* Cu<sub>2</sub>Al<sub>3</sub> (No. 164): PBE volume 15.0 Å³/atom
* Cu<sub>2</sub>SiO<sub>4</sub> (No. 141), (001) biaxial strain, ε = +1.6%: PBE density of states within about 0.4 eV of the Fermi level 0.200 states/eV per atom, spin polarisation near the Fermi level -7.27 %, largest spin moment on one atom 0.589 μB, energy relative to the unstrained cell 4.466 meV/atom, mean in-plane stress, positive in tension 3.771 GPa
* ordered Sc<sub>0.5</sub>Al<sub>0.5</sub>N (No. 12), ε<sub>biax</sub> = +1.6% in the (010) plane, all other strains zero: B3LYP computed band gap 2.41 eV
* InGaAl2O6 (Cm), +1.5% uniaxial strain along [001], other dimensions held: LDA mean distance to the nearest neighbour 1.877 Å, shortest distance from Al to its first shell of neighbours 1.747 Å, longest distance from Al to its first shell of neighbours 2.108 Å
* MgCuPI (P4/mmm): SCAN density of states within about 0.2 eV of the Fermi level 0.602 states/eV per atom, mean Fermi velocity 4.250 10⁵ m/s
* Bi2CoNiO6 (P4mm), -2% uniaxial strain along [001]: LDA computed band gap 0.00 eV
* K<sub>2</sub>PdC<sub>2</sub> (No. 164), keeping the Rb<sub>2</sub>PdC<sub>2</sub> lattice: GW (G₀W₀@LDA) computed smallest direct gap 1.839 eV [observed: unstrained K2PdC2 (P-3m1): smallest direct gap 2.55 eV (powder, diffuse reflectance)]
* WSi<sub>3</sub>C<sub>4</sub> (No. 156): r2SCAN formation energy -0.01 eV/atom